Computed values

Within PET-OMat-S (machine-learned potential), Cu2SnBi [P-6m2] (remark: without LO-TO splitting) is found to have an ω_max(Γ) of 212 cm-1.
Within DFT (PBE), Au_{Pt} (q = 0) (11-fold site) in Pt10AuAlP2 [Pmmm] (28-atom cell) (remark: doubtful) is found to have a DOS near EF (about ±0.4 eV) of 0.402 states/eV per atom.
Within HSE06@PBE, a sheet of Sn4S5Se3 [P3m1] (1 layer) (remark: doubtful) is found to have an electron affinity (EA) of 4.9 eV.
Within DFT (PBEsol), a BaHfTe3(100) slab [Pnma] (12.0 Å film) is found to have a ⟨dNN⟩ of 2.910 angstrom, an extent of the slab's atomic coordinates along the surface normal of 10.94 angstrom and a closest atom–atom distance of 2.685 angstrom.
Within DFT (PBEsol), ordered BeSiAs0.5P1.5 [Pm] is found to have a DOS near EF (about ±0.4 eV) of 0.086 states/eV per atom and an energy relative to the composition-weighted average of BeSiP2 and BeSiAs2 in their R3m forms of 14.57 meV/atom.
A sheet of TaS2 [R-3m] (4 layers) was studied in PBE+D3(BJ), where its cleavage energy equals 0.6 J/m2.
Within MACE-MPA-0+D3(BJ) (machine-learned potential), TiGeO4 [P21/c] is found to have an E_f of -2.5 eV per atom.
Experiment gives LuGa3 (Pm-3m) a band gap of 0 eV (a metal, no gap). AuCu3-type LuGa3 was studied in SCAN, where its theoretical band gap equals 0.0 eV.
Within r2SCAN meta-GGA, the (010) surface of Ta2NbCN2 [Amm2] (9.2 Å film) is found to have a ⟨dNN⟩ of 2.047 angstrom, an extent of the slab's atomic coordinates along the surface normal of 8.269 angstrom and a closest atom–atom distance of 1.962 angstrom.
a RuNiGe4(11-20) slab [R-3m] (8.1 Å film) was studied in r2SCAN meta-GGA (remark: doubtful: it includes the strain energy of another functional's geometry), where its γ_surf equals 1.0 J/m2.
Within DFT (PBEsol), Pb_{In} in ordered In0.5Al0.25Ga0.25As0.75Sb0.25 [Pmm2] (1 in 8) is found to have a lattice constant a of 4.261 angstrom, a b lattice parameter of 8.461 angstrom, a lattice constant c of 6.035 angstrom, a doped-site bond distance d_avg, averaged over the 4 nearest neighbours of 2.799 angstrom and a relative change in mean atomic volume of 1.452 %.
Within DFT (PBEsol), V_{O} (q = 0) (site 1 of 3) in TiSi3O8 [Cmmm] (24-atom cell, from the pure elements) is found to have a formation energy of 5.8 eV.
a TiPdSi2(100) slab [Pmn21] (5.9 Å film) was studied in DFT (PBE), where its γ_surf equals 1.2 J/m2.
In experiments on the (110) surface of GaAs (F-43m), the electron affinity is 4.07 eV (single crystal, (110) face, photoelectric threshold minus gap). Within HSE06@PBE, a zinc-blende GaAs(110) slab [F-43m] (4.0 Å film) is found to have an electron affinity (EA) of 3.4 eV.
When BaTiO3 (P4mm) is measured, the volume is 12.85 Å³/atom (diffraction). Within RPBE, tetragonal BaTiO3 is found to have a V/N of 14 Å^3/atom.
Within DFT (PBEsol), a L11 NiCu(10-10) slab (4.3 Å film) is found to have a magnetic moment of 0.2 μB per atom.